Calculated properties

Compound	Space group	System	Functional	Remark	Result	experimental value
P (phosphorus)	-	2D sheet, under an in-plane biaxial strain of -1.6%	SevenNet-l3i5 (machine-learned potential)	-	strain-induced change in total energy 4.138 meV/atom; avg. in-plane σ2D (tension > 0) -1.153 N/m	-
B5P3As2	R3m	+3% isotropic strain within the (0001) plane	MACE-MPA-0 (machine-learned potential)	-	atomic volume 13.1 Å³/atom	-
CuAu-ordered Ga2AsSb	P-4m2	+3% biaxial strain in the (001) plane	PBEsol	-	wavenumber of the lowest-lying optical phonon at the Brillouin zone centre (negative if imaginary) 60.36 1/cm	-
Co2Ag3Cu11	P3m1	-2.4% [0001] uniaxial strain, lateral dimensions fixed	LDA	-	net spin moment 0.18 μ_B/atom	-
In2AlN3	R3	-	PBEsol	-	calculated E_gap 0.62 eV	-
NiClI	R3m	-	LDA	-	wavenumber of the lowest-lying optical phonon at the Brillouin zone centre (negative if imaginary) 115.6 1/cm	-
CaTaBiO6	F-43m	-	PBEsol	-	electron band mass 0.28 m_0	-
sulvanite copper niobium sulfide	-	under uniaxial strain of +2% in the [001] direction	r2SCAN	-	atomic volume 20.9 Å³/atom	unstrained Cu3NbS4 (P-43m): volume 20.80 Å³/atom (294 K, diffraction)
CsInO2	P6_3/mmc	pressurized to 8 GPa	GW (G₀W₀@PBE)	-	calculated E_gap 3.79 eV	-
SnS (tin monosulfide)	-	2D sheet, under an in-plane biaxial strain of +1.5%	r2SCAN	doubtful: it relaxed to a cell whose proportions differ from the given one's by over 8%	electron affinity (EA) 3.06 eV	-
RuB4	Pnnm	at 8 GPa	PBE	-	maximum distance from Ru to its first-shell neighbors 2.337 Å; (V − V0)/V0 -2.928 %	-
CoNi3Si8	R-3m	ε_biax = +1% in the (0001) plane, all other strains zero	PET-MAD-S 1.6 (machine-learned potential)	-	strain-induced change in total energy 2.940 meV/atom; half-trace of the in-plane stress tensor (compression negative) 3.518 GPa	-